Lattice constant a: calculated and measured

### A15 Nb3Pb (Pm-3n)
| source | value | notes |
|---|---|---|
| PBE0 | 5.328 Å | calculated |
| DFT (r2SCAN) | 5.351 Å | calculated |
| DFT (PBEsol) | 5.303 Å | calculated |
| lab | 5.27 Å | Cr3Si type |
| lab | 5.333 Å | diffraction |

### KErO2 (R-3m)
| source | value | notes |
|---|---|---|
| DFT (PBEsol) | 3.422 Å | calculated |
| lab | 3.43 Å | - |

### ScZn2 (P63/mmc)
| source | value | notes |
|---|---|---|
| DFT (r2SCAN) | 5.218 Å | calculated |
| lab | 5.251 Å | single crystal, single-crystal diffraction |

### MgAg2Zn (Fm-3m)
| source | value | notes |
|---|---|---|
| DFT (r2SCAN) | 6.422 Å | calculated |
| DFT (PBEsol) | 6.376 Å | calculated |
| lab | 6.452 Å | diffraction |

### Li2AgSb (F-43m)
| source | value | notes |
|---|---|---|
| DFT (r2SCAN) | 6.602 Å | calculated |
| DFT (PBEsol) | 6.545 Å | calculated |
| lab | 6.583 Å | diffraction |

### CaPd3V4O12 (Im-3)
| source | value | notes |
|---|---|---|
| DFT (r2SCAN) | 7.39 Å | calculated |
| lab | 7.403 Å | 300 K, diffraction |

### Ho2CoGa8 (P4/mmm)
| source | value | notes |
|---|---|---|
| DFT (PBE) | 4.231 Å | calculated |
| lab | 4.219 Å | tetragonal Ho2CoGa8 type, 300 K, powder XRD |

### TbTiSi (P4/nmm)
| source | value | notes |
|---|---|---|
| DFT (PBEsol) | 3.974 Å | calculated |
| lab | 4.024 Å | diffraction |
| lab | 4.038 Å | powder X-ray diffraction |

### β-O (R-3m)
| source | value | notes |
|---|---|---|
| r²SCAN+D3(BJ) | 3.319 Å | calculated |
| lab | 3.307 Å | β, rhombohedral, 28 K, hexagonal axes |

### delafossite LuAgO2 (R-3m)
| source | value | notes |
|---|---|---|
| DFT (r2SCAN) | 3.41 Å | calculated |
| DFT (PBEsol) | 3.397 Å | calculated |
| hybrid DFT (HSE06) | 3.427 Å | calculated |
| lab | 3.409 Å | powder XRD |

### ZnO2 (Pa-3)
| source | value | notes |
|---|---|---|
| hybrid DFT (HSE06) | 4.885 Å | calculated |
| DFT (r2SCAN) | 4.873 Å | calculated |
| DFT (PBEsol) | 4.869 Å | calculated |
| lab | 4.871 Å | cubic, X-ray diffraction |

### GdPdCd (P-62m)
| source | value | notes |
|---|---|---|
| DFT (PBEsol) | 7.511 Å | calculated |
| lab | 7.582 Å | X-ray diffraction |

### GdRh (Pm-3m)
| source | value | notes |
|---|---|---|
| DFT (PBE) | 3.463 Å | calculated |
| DFT (PBEsol) | 3.405 Å | calculated |
| DFT (r2SCAN) | 3.447 Å | calculated |
| lab | 3.442 Å | CsCl type |

### K2PdCl6 (Fm-3m)
| source | value | notes |
|---|---|---|
| DFT (PBE) | 9.951 Å | calculated |
| lab | 9.76 Å | cubic |
| lab | 9.637 Å | diffraction |

### half-Heusler HfCoSb (F-43m)
| source | value | notes |
|---|---|---|
| DFT (LDA) | 5.941 Å | calculated |
| PBE0 | 6.007 Å | calculated |
| DFT (PBE) | 6.071 Å | calculated |
| lab | 6.038 Å | - |
| lab | 6.04 Å | - |

### TiP-type ZrAs (P63/mmc)
| source | value | notes |
|---|---|---|
| DFT (PBEsol) | 3.783 Å | calculated |
| DFT (r2SCAN) | 3.831 Å | calculated |
| DFT (PBE) | 3.833 Å | calculated |
| lab | 3.804 Å | diffraction |
| lab | 3.8 Å | hexagonal |